Calculated properties

| compound | symmetry | system | observed | method | remark | result |
|---|---|---|---|---|---|---|
| CsKMnF4 | P4/mmm | - | - | PBE+U | - | volume per atom 19.2 Å^3/atom |
| Ga3AlN4 (gallium aluminum nitride) | P3m1 | - | Ga3AlN4 (alloy, P63mc): band gap 3.95 eV (film, 106 nm, 300 K, spectroscopic ellipsometry) | r2SCAN+D3(BJ) | - | calculated Eg (direct) 2.844 eV |
| K2NiF4 (potassium nickel fluoride) | I4/mmm | - | - | rSCAN | not the ground state; doubtful: it includes the strain energy of another functional's geometry | heat of formation -2.72 eV per atom |
| PbCdF4 (lead cadmium fluoride) | P4/mmm | - | - | optB88-vdW | - | volume per atom 15.2 Å^3/atom |
| Mo2S2TeSe | P3m1 | +1% uniaxial deformation along [11-20] | - | rev-vdW-DF2 | - | energy relative to the unstrained structure 0.982 meV/atom; stress along the uniaxial loading direction (positive for tension) 1.660 GPa |
| rock-salt KI | - | -1.5% uniaxial deformation along [110] | unstrained KI (Fm-3m): electronic permittivity 2.7 (table mostly at 300 K), refractive index 1.6313 (at 1770 nm, 311 K) | PBEsol+D3(BJ) | - | min. optical phonon freq. at Γ (imag. as negative) 116.8 1/cm; average high-frequency dielectric constant 3.087; direction-averaged n(0) 1.757 |
| HfTi3Si3Ge | Pm | - | - | DFT-PBEsol | - | calculated band-gap energy 0.00 eV |
| HgZnSeTe | P3m1 | - | - | DFT (LDA) | - | volume per atom 27.2 Å^3/atom |